DFT results

## K2SnGeH6 (Pmc21)
r2SCAN+rVV10 results
net magnetic moment μ: 0.00 μ_B/atom

## BaTaO2N (Ima2)
DFT (r2SCAN) results
enthalpy of formation: -2.65 eV per atom

## YGaTeO6 (P312, trigonal)
hybrid DFT (HSE06) results
V/N: 12.2 A^3/atom

## Ba8(BrO3)Br15 (Pm, monoclinic)
r2SCAN+rVV10 results
net magnetic moment μ: 0.00 μ_B/atom

## ordered Sn0.5Ge0.5F2 (C2, monoclinic)
hybrid DFT (HSE06) results
calculated lowest direct bandgap: 4.69 eV

## columbite-type ZrTi2O6
r2SCAN, of the electrons alone, at long wavelengths results
real part of the refractive index: 2.432
optical anisotropy Δn: 0.198

## thallium niobate (Fd-3m, cubic)
DFT (r2SCAN) results
effective mass of electrons: 0.33 m_e

## LiCdGaF6 (P312)
DFT (r2SCAN) results
calculated lowest direct bandgap: 5.81 eV

## Lu2BiThO4 (P4/mmm, tetragonal)
r2SCAN+rVV10, for the best-conducting or the mean polarisation results
lowest plasmon energy (best-conducting or mean polarization): 2.07 eV

## Cs3Mn2GeCl9 (Amm2)
hybrid DFT (HSE06) results
calculated lowest direct bandgap: 2.68 eV

## Na2Li2AgCl5 (Immm, orthorhombic)
r2SCAN+rVV10 results
calculated energy gap: 3.32 eV

## stibioclaudetite (SbAsO3) (P21/c)
r2SCAN+D4 results
V/N: 16.1 A^3/atom
experiment: volume 16.33 Å³/atom (diffraction)

## delafossite AgScO2 (R-3m)
DFT (r2SCAN) results
clamped-ion dielectric permittivity ε(∞): 5.38
lowest zone-center optical phonon frequency: 93 cm-1
highest phonon frequency at Γ with the non-analytical term correction: 689 cm-1

## K3Cu3P2 (R-3m, rhombohedral)
r2SCAN+rVV10 results
calculated density: 3.40 g cm⁻³
decomposition energy ΔEd (compound minus competing phases): -40 meV per atom
E_coh: 3.18 eV per atom

## Cu3InS4 (P-4m2, tetragonal)
DFT-PBEsol results
net magnetic moment μ: 0.00 μ_B/atom

## ZnSiSbAs (Cc)
r2SCAN+rVV10 results
heavier-carrier mean m*: 0.29 m_e

## Li2Th3As2O4 (I4/mmm, tetragonal)
DFT (r2SCAN) results
V/N: 16.8 A^3/atom

## KLiTe (P4/nmm, tetragonal), carriers: electrons
a thermal average over PBEsol's bands (fitted to HSE06's, with spin-orbit coupling) results
electron conductivity effective mass (HSE06): 0.268 m_e

## LiSbS2 (C2/c, monoclinic)
DD-r2SCANH with spin-orbit coupling results
calculated energy gap: 1.00 eV

## ScFe4Be8 (I4/mmm, tetragonal)
DFT-PBE results
calculated energy gap: 0.00 eV

## RbCl3 (R-3m, rhombohedral)
r2SCAN+rVV10 results
heavier-carrier mean m*: 4.26 m_e
⟨m*⟩(heavier carrier)/⟨m*⟩(lighter carrier): 3.07

## KGaSbH (P3m1, trigonal), temperature: 600, bands: hse06, carriers: electrons, doping: 19
strained cells' levels (r2SCAN, without spin-orbit coupling) results
CBM deformation potential E_def: 6.6 eV

## ordered AgTe1.5S0.5 (P-3m1, trigonal)
r2SCAN+rVV10 results
calculated density: 7.19 g cm⁻³
decomposition energy ΔEd (compound minus competing phases): 54 meV per atom
E_coh: 2.82 eV per atom
electronic density of states at the Fermi level N(EF): 0.21 per eV per atom

## Li5Cd2Bi5 (P4mm)
r2SCAN+rVV10 results
enthalpy of formation: -0.29 eV per atom

## SrOI2 (R3m, rhombohedral)
TASK results
calculated TASK band gap indirectness (E_dir − Eg): 0.34 eV

## W2TcAsSe5 (Cm)
optB86b-vdW results
net magnetic moment μ: 0.00 μ_B/atom

## α-Na2MgPb
r2SCAN+rVV10 results
calculated density: 4.11 g cm⁻³
decomposition energy ΔEd (compound minus competing phases): -29 meV per atom
E_coh: 2.03 eV per atom
electronic density of states at the Fermi level N(EF): 0.02 per eV per atom

## TaNbB2O8 (I-4m2, tetragonal)
DFT (r2SCAN) results
remark: without LO-TO splitting
highest-frequency Γ mode without LO–TO splitting: 995 cm-1

## LaRhSi (P213, cubic)
DFT (r2SCAN) results
V/N: 21.8 A^3/atom

## YBeAl3 (I4mm)
DFT (r2SCAN) results
r2SCAN resistivity of a square wire of width 8 nm at 300 K: 54.1 μΩ cm

## Zr4C3O (R-3m, rhombohedral)
DFT (r2SCAN) results
enthalpy of formation: -1.49 eV per atom

## Ba3HfS5 (I4/mcm)
r2SCAN+rVV10 results
enthalpy of formation: -2.28 eV per atom